First-principles data

Calculations on orthorhombic MnFeAl12 (space group No. 38) with DFT-PBE yield a V/N of 15.2 Å^3/atom.
With DFT-PBE, we obtain for trigonal SnZn5S6 (space group No. 156) a harmonic mean of the directional hole effective masses of 0.560 m₀.
With DFT-PBEsol, we obtain for orthorhombic ordered RuGe0.5Si0.5 (space group No. 31) (biaxially strained by +1% in the (001) plane, cell otherwise fixed) an average distance from each atom to its closest neighbor of 2.470 Å, a shortest Ru nearest-neighbour distance of 2.451 Å and a distance from ruthenium to the furthest atom in its first coordination sphere of 2.537 Å.
Calculations on WIrO6 (space group P4/mmm) (+1% biaxial strain in the (100) plane) with PET-MAD-S 1.6 (machine-learned potential) yield a strain energy Es of 3.164 meV/atom and an average in-plane stress (σxx + σyy)/2 (tensile > 0) of 3.755 GPa.
With PET-OMat-S (machine-learned potential), we obtain for monoclinic Ni3In3Sn2 (space group No. 6) a polycrystalline shear modulus in the Voigt-Reuss-Hill approximation of 19.22 GPa, an aggregate Young's modulus Y (VRH) of 52.87 GPa, a ν_VRH of 0.376, a polycrystalline P-wave velocity of 3.454 km/s, a transverse acoustic velocity vT in polycrystalline form of 1.542 km/s and a Debye temperature ΘD from the average sound velocity of 192.5 K.
Calculations on cubic NiSbS (space group No. 198) (biaxially strained by +2.4% in the (001) plane, cell otherwise fixed) with MACE-MPA-0 (machine-learned potential) yield a strain energy Es of 14.52 meV/atom and an average in-plane stress (σxx + σyy)/2 (tensile > 0) of 5.023 GPa.
With DFT (r2SCAN), we obtain for Si5GeN8 (space group Cc) (-2.4% uniaxial strain along [100]) a V/N of 10.6 Å^3/atom.
With HSE06@PBE, we obtain for monoclinic NaOH (+1.6% uniaxial strain parallel to [001]) a calculated minimum vertical band gap of 4.539 eV.
In experiments on MgGeO3 (C2/c) at ambient pressure, the volume is 10.88 Å³/atom (293 K, diffraction). Calculations on tetragonal MgGeO3 (space group No. 99) (1.5 GPa) with DFT (LDA) yield a V/N of 10.9 Å^3/atom.
With DFT-PBEsol, we obtain for Ba2Hf2P3Cl3 (space group P-6m2) (-1.5% biaxial strain in the (0001) plane) a V/N of 23.2 Å^3/atom.
With CHGNet 0.3.0 (machine-learned potential), we obtain for tetragonal BaAl2HfO6 (space group No. 123) a V/N of 10.7 Å^3/atom.
In experiments on Ag2CO3 (monoclinic, P21/m), the density is 6.077 g/cm³ (293 K). Calculations on Ag2CO3 (space group C2/m) with DFT (r2SCAN) yield a lattice constant a of 9.177 Å, a cell length b of 5.174 Å, a unit-cell edge length c of 6.850 Å, a volumetric mass density of 5.978 g/cm3, an average distance from each atom to its closest neighbor of 1.698 Å and an angle β between the conventional lattice vectors a and c of 109.6 °.
Calculations on RuPtPdNi (space group Pmmm) (+4.5% shear strain between [001] and [010]) with PW91 (remark: doubtful) yield an average vF of 2.793 10⁵ m/s.
With DFT-PBE, we obtain for MgCdSn2O6 (space group R3) (at 16 GPa) a static εr of 10.4.
With DFT-PBE, we obtain for marcasite-type RuAs2 (space group Pnnm) (+3% biaxial strain in the (001) plane, other dimensions held) an average distance from each atom to its closest neighbor of 2.538 Å, a shortest Ru nearest-neighbour distance of 2.538 Å and a distance from ruthenium to the furthest atom in its first coordination sphere of 2.542 Å.
With DFT-PBEsol, we obtain for WZ GaAs (+1.2% uniaxial strain parallel to [0001]) a mean transverse normal strain of -0.188 %.
With DFT-PBE, we obtain for monoclinic Li2Cu3F6 (space group No. 12) a formation energy of -1.75 eV/atom.
Calculations on BaWO4 (space group I41/amd) with GLLB-SC yield a calculated minimum vertical band gap of 7.337 eV.
Experiment gives unstrained SiC (21R, R3m) a band gap of 2.86 eV (exciton energy gap, at 4.2 or 6 K). With WC, we obtain for 21R-SiC (biaxially strained by +1.6% in the (10-10) plane, cell otherwise fixed) a calculated energy band gap of 1.60 eV.
With DFT (r2SCAN), we obtain for tetragonal Ca2SnGeF8 (space group No. 99) (4 GPa) a calculated energy band gap of 3.82 eV.
Calculations on Sc3P2 (space group P4/m) (-0.5% biaxial strain in the (001) plane) with DFT-PBE yield a near-Fermi-level density of states (DOS, window half-width ≈ 0.4 eV) of 0.838 states/eV per atom, a strain energy Es of 0.662 meV/atom and an average in-plane stress (σxx + σyy)/2 (tensile > 0) of -0.997 GPa.
Calculations on a freestanding sheet of CoC2N2S2 with hybrid DFT (HSE06) yield a net magnetization of 0.14 μ_B/atom.
With DFT-PBEsol, we obtain for a freestanding sheet of In2Te3 an average distance from each atom to its closest neighbor of 2.796 Å, an out-of-plane distance between the outermost atoms of 5.359 Å, a lattice constant a of 4.221 Å, a cell length b of 10.93 Å and a d_avg (In site to first-shell neighbours) of 3.028 Å.
Calculations on orthorhombic Rb2Ni3S4 (space group No. 69) with DFT-PBE yield a calculated minimum vertical band gap of 0.791 eV.